Calculated properties

| compound | symmetry | case | theory | remark | result | measured |
|---|---|---|---|---|---|---|
| CuPt-ordered In2AsSb | R3m | -0.5% biaxial strain in the (10-10) plane | PBEsol | - | strain energy Es 0.431 meV per atom; avg. in-plane stress (+ = tension) -0.437 GPa | - |
| AlCoMoTi | Pmmm | - | r²SCAN | - | calculated Eg 0.00 eV | - |
| PbBr2 | P42/mnm | -1% biaxial strain in the (001) plane | MACE-MPA-0+D3(BJ) (machine-learned potential) | - | strain energy Es 0.578 meV per atom; avg. in-plane stress (+ = tension) -0.240 GPa | - |
| BaSrZrTiO6 | F-43m | +1% biaxial strain in the (001) plane | rigid-ion Morse (force field) | - | cell volume per atom 13.6 Å3/atom | - |
| O4TiZr | Pc | -3.6% biaxial strain in the (010) plane | LDA | - | cell length a 4.735 Å; unit-cell parameter b 5.118 Å; unit-cell edge length c 5.102 Å; crystallographic density Dx 5.490 g/cm3; mean nearest-neighbour (NN) spacing 1.913 Å; smallest first-neighbour distance of zirconium 2.035 Å | unstrained O4TiZr (orthorhombic, Pbcn): density = 5.15 g/cm³ (theoretical density from unit cell) |
| AgNi | P4/mmm | +1.2% uniaxial strain along [001] | LDA (VWN) | - | net magnetization 0.12 μB/atom | - |
| alpha-quartz SiO2 | P3221 | - | HSE03 | - | calculated direct band gap 7.672 eV | SiO2 (P42/mnm): optical gap = 8.75 eV (single crystal, 290 K, optical absorption threshold) |
| C3Nb2SiTa2 | R3m | - | MACE-MPA-0 (machine-learned potential) | - | heat of formation -0.53 eV per atom | - |
| NbSSe | - | two-dimensional (2D) nanosheet | PBE | doubtful | vacuum work function 5.92 eV | - |
| Ge5Si4Zr | Imm2 | - | PBE | - | heat of formation 0.16 eV per atom | - |
| antifluorite ORb2 | - | - | rev-vdW-DF2 | doubtful | hole effective mass (harmonic mean over directions) 3.252 mₑ | - |
| 15R-SZn | - | -2% biaxial strain in the (0001) plane | PBE | - | cell volume per atom 19.6 Å3/atom | unstrained SZn (15-layer polytype, R3m): volume = 19.85 Å³/atom (diffraction) |
| F7MgMnNa2 | Imma | - | PBE+U | - | cell volume per atom 13.0 Å3/atom | - |
| Sb3Fe2AlO9 | Cmmm | - | PET-OMat-S (machine-learned potential) | - | cell volume per atom 11.8 Å3/atom | - |
| 3C-SiC | F-43m | +2% uniaxial strain along [001] | PBE | - | strain energy Es 4.169 meV per atom; uniaxial normal stress (compression negative) 6.547 GPa | - |
| HfNbO4 | Pc | - | PBE | - | crystallographic density Dx 8.184 g/cm3; mean nearest-neighbour (NN) spacing 2.074 Å; cell length a 5.103 Å; unit-cell parameter b 5.140 Å; unit-cell edge length c 5.299 Å; lattice angle β of the conventional cell 101.7 deg | - |